First-principles data

At the MACE-MPA-0 (machine-learned potential) level, Na replacing Sr (20-fold site) in Sr3Pd7In2 (#166) (1 of 12 replaced) shows a substitution energy of 0.71 eV.

According to DFT (LDA), vacancy-ordered double perovskite rubidium hexachlorozirconate (111) (11.7 Å thick layer) has an ionization energy of 7.02 eV.

At the DFT-r2SCAN level, Mo replacing Sn in rock-salt stannous telluride (1 of 16 replaced) shows a lattice constant a of 6.335 Å, a mean distance from the doped site to its 6 nearest neighbours of 2.974 Å and a change in volume per atom of -1.679 %.

According to DFT-r2SCAN, V5Se4 (101) (#87) (9.2 Å thick layer) (remark: doubtful: the cells may differ in a second way, such as a distortion that only some of them made, so their differences needn't come from the stated change) has a density of states within about 0.2 eV of the Fermi level of 0.675 states/eV per atom.

According to DFT-r2SCAN, CoCu2Al4 (11-20) (#166) (6.9 Å thick layer) has a density of states within about 0.2 eV of the Fermi level of 0.468 states/eV per atom, a spin polarisation near the Fermi level of -15.83 % and a largest spin moment on one atom of 1.666 μB.

At the DFT (LDA) level, Li2Si3GeAs6 (#1) (remark: doubtful: it includes the strain energy of another functional's geometry) shows an energy of formation of -0.16 eV/atom.

At the HSEsol level, CuC4N6 (#136) shows a largest spin moment on one atom of 0.759 μB and a median energy of the optical transitions of 9.309 eV. In the lab, CuC4N6 (Pnnm) shows an ordered moment of 1.05 μB (powder, for Cu).

According to mBEEF, Mn replacing Li (3-fold site) in Li2TiTeO6 (#146) (1 of 8 replaced) (remark: doubtful: it includes the strain energy of another functional's geometry) has a substitution energy of 1.69 eV.

At the DFT-PBEsol level, Fe replacing Al in Zr2InAl (#139) (1 of 8 replaced) shows a substitution energy of 1.25 eV.

According to DFT-HSE06, NbPd2 (110) (#139) (11.8 Å thick layer) has a work function of 4.71 eV.

At the WC level, ZrRhAs (#216) shows a mean electron mass of 0.31 m_e.

At the SevenNet-l3i5 (machine-learned potential) level, Ag2Sn2Si3GeTe8 (C2/m) shows a bulk modulus of 43 GPa.